Computed values

Formula, Symmetry, Case, Functional, Calculated band gap [eV], lab value
CdSe, "P42/mnm, tetragonal", -, r2SCAN meta-GGA, 1.21, "CdSe (phase not stated): band gap = 1.74 eV (bulk, direct)"
Fr4OCl2 (100) surface, "I4/mmm, tetragonal", 8.7 Å film, HSE06 hybrid DFT, 1.05, -
AlGa2N3 (100) surface, "Cmc21, orthorhombic", 9.5 Å film, HSE06@PBE, 3.51, "AlGa2N3 (alloy, P63mc): band gap = 4.09 eV (film, photoluminescence peak)"
MgPbSSe, "P-6m2, hexagonal", -, GW (G0W0@PBEsol), 1.06, -
RbAlS2 (110) surface, "Ama2, orthorhombic", 10.5 Å film, r2SCAN meta-GGA, 3.09, -
ZrAgAl, "P63/mmc, hexagonal", -, r²SCAN+rVV10, 0.00, -
Sn4Ge4SeS7, "P1, triclinic", -, HSE06 hybrid DFT, 1.46, -
ZrTa5Nb4 (101) surface, "P4/mmm, tetragonal", 9.7 Å film, HSE06 hybrid DFT, 0.00, -
Sr2Bi2O2Se3, C2/m, -, DFT (PBEsol), 1.07, -
Ti4CrAlN2, "P-6m2, hexagonal", -, r2SCAN meta-GGA, 0.00, -
Ta3MnRu2, "P4/mmm, tetragonal", -, r²SCAN+rVV10, 0.00, -
Ba4SnP (101) surface, "P4/mmm, tetragonal", 18.2 Å film, HISS+SOC, 0.00, -
HfZr4C4, I4/m, "(100) surface, 11.1 Å film", HSE06 hybrid DFT, 0.00, -
KNaPdSe2, "Cmc21, orthorhombic", -, HISS, 2.23, -
ZrSnSe4, "C2/m, monoclinic", -, HSE06+D3(BJ), 0.00, -
Mg2GeSiN4, "I-4, tetragonal", -, HSE06 hybrid DFT, 4.80, -
BaAu2GaGe (100) surface, "P4/nmm, tetragonal", 6.9 Å film, HSE06 hybrid DFT, 0.00, -
Co3PdNi2 (11-20) surface, "P3m1, trigonal", 6.3 Å film, HSE06 hybrid DFT, 0.00, -
Ta2Ru3IrAl2, "P4mm, tetragonal", -, HSE06 hybrid DFT, 0.00, -
LiScIrSb, "F-43m, cubic", -, vdW-DF-C09, 0.72, -
Rb2PdBrCl2I, "Amm2, orthorhombic", -, LAK, 1.12, -
La5InSe4 (100) surface, "I4/m, tetragonal", 9.7 Å film, HSE06 hybrid DFT, 0.00, -
PtAg5, -, "(10-10) slab, about 13 Å thick ({11-20} on the underlying hexagonal axes)", r2SCAN meta-GGA, 0.00, -
BaSr4Ca, P4/mmm, "(110) surface, 13.3 Å film", HSE06 hybrid DFT, 0.00, -